Simulation summary

At the GGA-PBE level, the neutral V_O defect in CHf2O [R-3m] (28-atom cell) shows a density of states within about 0.4 eV of the Fermi level of 0.294 states/eV per atom.

At the HSE level, a neutral O interstitial in CdZnTe2 [P3m1] (36-atom cell) shows a calculated widest gap near the Fermi level of 1.576 eV and a calculated gap between filled and empty levels of 1.576 eV.

At the GGA-PBEsol level, the (110) surface of CrFeNiCu [P4mm] (6.9 Å film) shows a work function of 4.62 eV.

According to HSE06@PBE, the (110) surface of CaC2-I [I4/mmm] (13.5 Å film) has an ionization energy of 5.81 eV.

At the GGA-PBEsol level, the Mo_Hf defect in Al4C5Hf2 [C2/m] (1 in 6) shows a density of states within about 0.4 eV of the Fermi level of 0.186 states/eV per atom.

At the GGA-PBEsol level, the neutral V_O defect in MgO2Zn [R-3m] (28-atom cell) shows a mean outward shift of the defect site's first shell of neighbours of -0.072 Å and a largest shift of a host atom of 0.240 Å.

At the r²SCAN level, MoNiRu (001) [C2/m] (12.0 Å film) shows a surface energy of 3.08 J/m2.

At the PBE+D3(BJ) level, AlAs2In2Sb (11-20) [P3m1] (8.7 Å film) shows an electron affinity of 3.95 eV.

According to MACE-MPA-0 (machine-learned potential), O5Ta2 (010) [Pmmn] (6.6 Å film) (remark: doubtful) has a surface energy of 0.70 J/m2.

According to r²SCAN, F6TiTl2 (11-20) [P-3m1] (11.8 Å film) has an ionization energy of 7.98 eV.

At the PBE+D4 level, N substituting for Se in Na2ZnSe2 [Ibam] (12.5% N) shows a net spin moment of the cell of 1 μB and a largest spin moment on one atom of 0.868 μB.

According to SevenNet-0 (machine-learned potential), A-type Eu2O3 has a volume of 15.0 Å³/atom. When Eu2O3 (Ia-3) is measured, the volume is 16.05 Å³/atom (diffraction).

At the GGA-PBE level, WSiC2 [P63mc] shows a lattice constant a of 3.109 Å and a lattice constant c of 11.27 Å.

At the LDA level, the (001) surface of MnP-type PtGe [Pnma] (6.0 Å film) shows a mean distance to the nearest neighbour of 2.480 Å, a distance between the film's outermost nuclei of 5.116 Å and a shortest distance between two atoms of 2.454 Å.

According to PET-OMat-S (machine-learned potential), Sb substituting for Se (site 4 of 4) in SnSSe [Cm] (1 in 8) (remark: doubtful: it includes the strain energy of another functional's geometry) has a substitution energy of 1.65 eV.

According to HSE06@PBE, a 2D sheet of S3SeW2 [Pm] (2 layers) has a calculated band gap of 1.76 eV.

At the GGA-PBEsol level, As2CdK4 [R-3m] shows a volume of 37.4 Å³/atom. When it is measured, the volume is 38.42 Å³/atom (diffraction).

At the PW91 level, BiIn (100) [P4/nmm] (7.4 Å film) (remark: doubtful: it includes the strain energy of another functional's geometry) shows a surface energy of 0.36 J/m2.

At the vdW-DF-cx level, a 2D sheet of Se2V [P-3m1] (4 layers) (remark: not the ground state) shows a density of states within about 0.2 eV of the Fermi level of 0.639 states/eV per atom, a spin polarisation near the Fermi level of -3.05 % and a largest spin moment on one atom of 0.537 μB.

At the PBE+D3(BJ) level, CuS2 [Pnnm] (remark: doubtful: it includes the strain energy of another functional's geometry) shows a formation energy of -0.24 eV/atom.

At the LDA level, Ru [Im-3m] shows a density of states within about 0.4 eV of the Fermi level of 1.985 states/eV per atom.

According to GGA-PBE, the (11-20) surface of HfTiN2 [P-6m2] (7.6 Å film) has a calculated band gap of 0.00 eV.

According to GGA-PBEsol, a neutral V vacancy in TiVCu3In3 [P4mm] (32-atom cell) has a density of states within about 0.4 eV of the Fermi level of 0.662 states/eV per atom, a spin polarisation near the Fermi level of 2.45 %, a net spin moment of the cell of 4.765 μB and a largest spin moment on one atom of 1.317 μB.

At the GGA-PBEsol level, the N_C defect (site 7 of 8) in C8Si7Sn [R3m] (12.5% N) (remark: doubtful) shows a net spin moment of the cell of 0.341 μB and a largest spin moment on one atom of 0.074 μB.